Simulation summary

crystal	symmetry	system	functional	remark	result	experiment
tetragonal Cs2SnPbCl6	P4/mmm, No. 123	-2% biaxial strain parallel to (001)	DFT (PBE)	-	hole eff. mass (directional harmonic avg.) 0.120 mₑ; E(ε) − E(0) 6.487 meV/atom; ⟨σ∥⟩ (tension positive) -1.538 GPa	-
alpha-quartz SiO2	P3221	+2% biaxial strain in the (0001) plane	Tersoff (force field)	-	E(ε) − E(0) 3.591 meV/atom; ⟨σ∥⟩ (tension positive) 2.095 GPa	-
rhombohedral Ga2Al3As4P	R3m, No. 160	-	GFN1-xTB (tight binding)	without LO-TO splitting	ω_max(Γ) 407 cm-1	-
Cs3NbO8	I-42m	-	MACE-MPA-0 (machine-learned potential)	without LO-TO splitting	ω_max(Γ) 818 cm-1	highest zone-centre phonon 835 cm⁻¹ (powder, room-temperature Raman)